We ran HSE06 hybrid DFT on Nb4VN5 in #139 (+3% biaxial strain in the (100) plane) and found that its calculated band-gap energy is 0.00 eV. We ran DFT (PBE) on In4AlGa3P6As2 in Pm (-1.6% biaxial strain in the (001) plane) and found that its calculated min. direct gap is 0.172 eV. We ran LDA (VWN) on Ta3W2Ru5 in #10 (at 12 GPa) and found that its mean density of states in a window of roughly ±0.2 eV centred on E_F is 0.613 states/eV per atom. We ran DFT (PBEsol) on ordered Zr0.2Ti0.8N in #12 (-2% uniaxial strain along [010]) and found that its mean density of states in a window of roughly ±0.2 eV centred on E_F is 0.394 states/eV per atom, its E_strain is 5.494 meV per atom and its uniaxial stress (tension positive) is -9.030 GPa. When LaLuAl2O6 in P4/nbm is calculated with DFT (PBEsol), the directional harmonic mean hole mass ⟨1/m_h*⟩⁻¹ is 1.127 m_0. When IrCu in #187 is calculated with DFT (PBEsol), the formation energy from the elements is 0.14 eV atom⁻¹. When CaP6 in Pm-3m is calculated with MACE-MPA-0 (machine-learned potential), the formation energy from the elements is 0.52 eV atom⁻¹. We ran DFT (PBEsol) on ordered Si0.25Ge0.75 in #156 (+1% biaxial strain in the (0001) plane) and found that its E_strain is 2.339 meV per atom and its mean in-plane stress (negative in compression) is 1.687 GPa. When CdF2 in P3121 is calculated with PET-OMat-S (machine-learned potential), the cell volume per atom is 14.3 Å³ per atom. In experiments on CdF2 (Fm-3m), the volume is 13.03 Å³/atom (diffraction). We ran r2SCAN meta-GGA on ordered Hf0.25Zr0.75O2 in #111 and found that its low-frequency dielectric constant is 64.4. When CaCd2ZnO4 in #6 (Pm order with 62% unlike pairs) is calculated with DFT (PBE), the relative energy taking the Pm atomic ordering with 46% unlike-species pairs as zero is 2.288 meV per atom. We ran r2SCAN+rVV10 on ordered Rh3Ge0.5Si0.5 in #123 and found that its mean density of states in a window of roughly ±0.2 eV centred on E_F is 1.055 states/eV per atom. We ran PBE+D3(BJ) on HfSnS2Se2 in #156 (+1.5% biaxial strain in the (0001) plane) and found that its E_strain is 4.639 meV per atom and its mean in-plane stress (negative in compression) is 2.051 GPa. We ran DFT (PBE) on willemite-II Si3N4 in #220 (-1.2% uniaxial strain along [111]) (remark: doubtful) and found that its directional harmonic mean hole mass ⟨1/m_h*⟩⁻¹ is 1.299 m_0. We ran SCAN on Ag2Cu3Al3 in #12 and found that its calculated band-gap energy is 0.00 eV. We ran LAK on Ba2BiTaO6 in P4/mmm (on the lattice of Pb2BiTaO6) and found that its calculated band-gap energy is 0.00 eV. Experimentally, Ba2BiTaO6 (R-3) has a band gap of 3.2 eV (film, 40 nm, optical absorption). We ran PET-OMat-S (machine-learned potential) on Ni4AgCuSn2 in Pm and found that its cell volume per atom is 14.1 Å³ per atom. We ran PBE+D2 on KSr2AsBr2 in P-6m2 and found that its electron effective mass is 0.23 m_0. When AsSbSeTe2 in #8 is calculated with PBE+D3(BJ), the formation energy from the elements is -0.05 eV atom⁻¹. We ran r2SCAN meta-GGA on rock-salt LiCl in #225 (+4.5% biaxial strain in the (110) plane) and found that its minimum optical phonon frequency ω_min at the Γ point (imaginary modes negative) is 83.86 cm⁻¹, its ε_∞ (isotropic average) is 2.745 and its isotropically averaged refractive index n(λ → ∞) is 1.657. In the lab, unstrained LiCl (NaCl type, Fm-3m) shows a refractive index of 1.662 (at 589 nm, 291 K). In the lab, unstrained LiCl (rocksalt, Fm-3m) shows an electronic permittivity of 2.7 (long-wavelength electronic). When LaTiAl2O6 in #123 is calculated with SevenNet-0 (machine-learned potential), the formation energy from the elements is -2.83 eV atom⁻¹. We ran PET-MAD-S 1.6 (machine-learned potential) on Hf3MoN4 in #31 (+2.4% uniaxial strain along [001]) and found that its E_strain is 8.847 meV per atom and its uniaxial stress (tension positive) is 10.46 GPa. We ran DFT (PBEsol) on Au6GaAlF12 in #166 and found that its cell volume per atom is 13.9 Å³ per atom. We ran GFN1-xTB (tight binding) on In2AlP2As in #156 and found that its minimum optical phonon frequency ω_min at the Γ point (imaginary modes negative) is 24.43 cm⁻¹.